| Formula | Symmetry | Case | Method | Remark | Result | expt. |
|---|---|---|---|---|---|---|
| Pb3HfTi2O9 | P4mm | - | SevenNet-0 (machine-learned potential) | doubtful: it relaxed to a cell whose proportions differ from the given one's by over 8% | volume per atom 14.0 Å3/atom | - |
| Rb2ZnCuCl6 | P-3m1 | - | HSE | - | calculated E_gap 0.00 eV | - |
| SnGe13 | Cm | -1% biaxial strain in the (010) plane | PBE0 | - | calculated E_gap 0.69 eV | - |
| TiTaRuNi | F-43m | at 2 GPa | optB86b-vdW | - | density of electronic states g(E) within roughly 0.2 eV on either side of the Fermi level 0.940 states/eV per atom; avg. Fermi velocity vF 3.434 10⁵ m/s | - |
| GaN | - | - | revPBE | - | volume per atom 12.1 Å3/atom | volume 11.52 Å³/atom (diffraction) |
| HfSi2N4 | P21/m | - | PBE0@PBE | - | calculated Eg^dir 4.327 eV | - |
| Zr3CN2 | C2/m | - | GGA-PBE | - | cell length a 17.01 Å; unit cell dimension b 3.277 Å; c 5.675 Å; crystal density 6.983 g/cc; mean nearest-neighbour (NN) spacing 2.301 Å; conventional unit cell angle β 109.4 deg | - |
| Hf3Zr2Se10 | P-3m1 | - | r²SCAN+rVV10 | - | enthalpy of formation -1.56 eV per atom | - |
| Cs2AuPI6 | P4/mmm | - | r²SCAN+D3(BJ) | - | volume per atom 37.9 Å3/atom | - |
| Ag3Cd | P63/mmc | -1% uniaxial strain along [11-20] | GGA-PBEsol | - | average lateral strain 0.366 % | - |
| KBiO2 | R-3m | - | PBEsol0 | - | calculated E_gap 2.45 eV | - |
| GdYPt2Pb2 | R3m | - | PET-OMat-S (machine-learned potential) | - | bulk modulus B 79 GPa | - |
| Mn2W2O7 | C2/m | - | r²SCAN | - | largest local spin magnetic moment μ_spin 4.510 Bohr magnetons | - |
| α-LiAlO2 | R-3m | +1% biaxial strain in the (0001) plane | GGA-PBEsol | - | (0001) out-of-plane strain -0.249 % | - |
| Ba2ZnWO6 | Fm-3m | +1.2% uniaxial strain along [110] | GGA-PBEsol | - | volume per atom 13.3 Å3/atom | unstrained Ba2ZnWO6 (Fm-3m): volume 13.37 Å³/atom (diffraction) |
| cadmoselite (CdSe) | - | -1% uniaxial strain along [0001] | rev-vdW-DF2 | - | calculated E_gap 0.44 eV | unstrained CdSe (P63mc): band gap 1.7 eV (bulk) |
| Na3AgS2 | Ibam | - | GGA-PBEsol | - | mh* (harmonic average over directions) 1.243 m₀ | - |
| Pb2Hf2P3Cl3 | P-6m2 | - | WC | doubtful: it includes the strain energy of another functional's geometry | enthalpy of formation -0.62 eV per atom | - |
| Zr2VSe3Te3 | P3m1 | - | PBE+D3(BJ) | - | crystal density 6.418 g/cc; mean nearest-neighbour (NN) spacing 2.684 Å; cell length a 3.695 Å; c 18.67 Å; average of the 6 shortest interatomic distances from the Zr site 2.770 Å | - |
| CoNi2Ru | P3m1 | - | MACE-MPA-0 (machine-learned potential) | - | enthalpy of formation 0.11 eV per atom | - |
| Sr2HfZrO6 | Pmma | - | SevenNet-l3i5 (machine-learned potential) | - | volume per atom 14.2 Å3/atom | - |
| Sr2MnFeO6 | P4/mmm | - | SevenNet-l3i5 (machine-learned potential) | - | volume per atom 11.9 Å3/atom | - |
| Sr2TiSnO6 | I4/m | at 6 GPa | GGA-PBE | - | CBM effective mass 0.64 m₀ | - |
| Si clathrate VIII | - | at 1 GPa | SCC-DFTB (tight binding) | - | CBM effective mass 0.66 m₀ | Si (Fd-3m) at ambient pressure: electron mass 0.26 mₑ (a conductivity mass) |
| PbSnNF | - | isolated sheet, -1.2% biaxial strain in its plane | PET-OMat-S (machine-learned potential) | doubtful: it relaxed to a cell whose proportions differ from the given one's by over 8% | elastic strain energy 1.734 meV per atom; average in-plane stress (tensile positive) -0.647 N/m | - |
| Bi2FeAlO6 | R3 | +2.4% uniaxial strain along [1-100], other dimensions held | HSE | not the ground state; doubtful: the step to a band edge, which was taken from another method's bands, may not hold here | calculated E_gap 3.05 eV | - |
| Ba2CaWO6 | I4/m | -4.5% biaxial strain in the (110) plane | vdW-DF | doubtful | mh* (harmonic average over directions) 2.359 m₀ | - |
| Nb | Im-3m | - | GGA-PBE | - | bulk modulus B 171 GPa | bulk modulus 171 GPa (isothermal, diamond anvil cell XRD) |
| TiZrO4 | R-3m | - | r²SCAN | - | volume per atom 10.1 Å3/atom | - |
| GeSSe | - | isolated sheet | r²SCAN | doubtful | conduction band minimum below the vacuum level 5.92 eV | - |
| Cr2PSi | P-6m2 | - | GGA-PBE | - | density of electronic states g(E) within roughly 0.2 eV on either side of the Fermi level 0.547 states/eV per atom; avg. Fermi velocity vF 2.686 10⁵ m/s | - |
| AlB3N4 | Imm2 | at 0.5 GPa | PBE+D3(BJ) | doubtful | mh* (harmonic average over directions) 1.125 m₀ | - |